1. Mn₂SrAs₂ (P-3m1), ε_biax = +1.6% in the (0001) plane: BLYP largest atomic spin magnetic moment 4.004 Bohr magnetons [measured: unstrained Mn2SrAs2 (trigonal CaAl2Si2-type, P-3m1): ordered moment = 3.6 μB (for Mn, neutron diffraction)]
2. Ni₃La₂Ge₅ (Ibam): DFT-PBE net spin moment 0.00 μB/atom
3. NbZrO₄ (R-3m): LDA (VWN) electronic density of states near the Fermi level (within about 0.2 eV) 0.909 states/eV per atom
4. Cu4O2SeS (P2), -2.25% biaxial strain in the (001) plane: PBE+D3(BJ)+U electronic density of states near the Fermi level (within about 0.2 eV) 0.394 states/eV per atom
5. RhCd2 (P4/mmm), -0.8% biaxial strain in the (001) plane: WC V/N 20.2 Å3/atom
6. AlGa₂P₃ (I-4m2), cell parameters taken from Ga₂AlAs₃: SevenNet-l3i5 (machine-learned potential) VRH shear modulus G 40.28 GPa, polycrystalline Young's modulus (Hill) 90.39 GPa, c11 97.78 GPa, c12 3.15 GPa, c13 18.79 GPa, c33 81.62 GPa
7. Pt₅CoFe₂ (P4/mmm): PET-OMat-S (machine-learned potential) formation energy -0.20 eV atom⁻¹
8. TlInPt (F-43m), cell parameters taken from PtInAl: DFT (LDA) electronic density of states near the Fermi level (within about 0.2 eV) 0.335 states/eV per atom, average electron speed at the Fermi level 12.31 10⁵ m/s
9. Pb₂ZnO₃ (P4/nmm): rev-vdW-DF2 formation energy -1.22 eV atom⁻¹
10. Fe₂SrP₄O₁₄ (P-1), ε_biax = +1.5% in the (001) plane: DFT-PBEsol (remark: not the ground state) V/N 12.5 Å3/atom [measured: unstrained Fe2SrP4O14 (P-1): volume = 12.15 Å³/atom (298 K, diffraction)]
11. Pb₂GeSi₅ (Cmm2): PET-OMat-S (machine-learned potential) V/N 25.5 Å3/atom
12. rhombohedral Sb2Se3 (R-3m): DFT (LDA) V/N 25.5 Å3/atom [measured: Sb2Se3 (Pnma): volume = 27.09 Å³/atom (diffraction)]
13. hexagonal diamond silicon: Tersoff (force field) c44 45.39 GPa
14. Li2SrSiO4 (P3121): GLLB-SC calculated bandgap 8.74 eV
15. MnTl₂Cs₂O₄ (P2₁/m): PBE+U net spin moment 0.33 μB/atom
16. Al₂GaAs₃ (P3m1), cell parameters taken from GaAl₂P₃: DFT-PBEsol (remark: without LO-TO splitting) top zone-centre optical mode 419 cm^-1
17. Sn2Ge2SSe3 (Pm), +1.5% biaxial strain in the (001) plane: r²SCAN+rVV10 V/N 25.3 Å3/atom
18. FeMnVTi (P4mm): DFT (LDA) average electron speed at the Fermi level 3.404 10⁵ m/s
19. HgZnSe2 (P-3m1): r²SCAN+D3(BJ) V/N 25.7 Å3/atom
20. SnSi₅Ge₆ (P3m1), ε_biax = +1.5% in the (0001) plane: DFT-PBEsol strain-induced change in total energy 5.033 meV per atom, average in-plane stress (tensile positive) 2.435 GPa
21. WNbTe₄ (P-6m2), +0.5% uniaxial strain parallel to [1-100]: rev-vdW-DF2 mean ε_trans -0.132 %
22. wurtzite GaN (P63mc): GW (G0W0 from PBE) calculated bandgap 2.83 eV [measured: band gap = 3.42 eV (wurtzite)]
23. anatase-type zirconium dioxide, +0.5% uniaxial strain parallel to [001]: HSE06@PBE calculated bandgap 5.92 eV [measured: unstrained ZrO2 (phase not stated): band gap = 5.8 eV]
24. AlGaIn₂P₄ (Cm), (001) plane strained biaxially by -3%, remaining dimensions unchanged: DFT-PBEsol strain-induced change in total energy 23.98 meV per atom, average in-plane stress (tensile positive) -6.010 GPa
25. TaYLa₂O₇ (Cmmm), under 10 GPa: HSE06@PBE calculated direct band gap 4.628 eV
26. Heusler Ni2MnSb (Fm-3m): DFT-PBEsol frequency of the lowest Γ-point optical mode (negative values denote imaginary frequencies) 131.6 cm^-1
27. Mo₅Hf₂N₇ (C2/m): DFT-PBE ρ 10.19 g/cm^3, average nearest-neighbor distance 2.141 Å, unit-cell parameter a 10.53 Å, b 2.994 Å, unit-cell parameter c 9.890 Å, angle β between the conventional lattice vectors a and c 102.5 deg
28. ZnSnO₂ (P3m1): DFT-PBE formation energy -1.13 eV atom⁻¹
29. La2AuZn (P4/mmm): PET-OMat-S (machine-learned potential) bulk modulus K 51 GPa
30. antifluorite lithium selenide: SevenNet-l3i5 (machine-learned potential) (remark: without LO-TO splitting) top zone-centre optical mode 336 cm^-1
31. moissanite-6H (silicon carbide), initial structure: P63mc: r²SCAN+D4 (remark: doubtful: it includes the strain energy of another functional's geometry) formation energy -0.38 eV atom⁻¹ [measured: formation enthalpy = -65.2 kJ/mol, or -0.338 eV/atom (6H, 298 K)]
32. SnGe3Se4 (Cmmm): PET-OMat-S (machine-learned potential) formation energy -0.25 eV atom⁻¹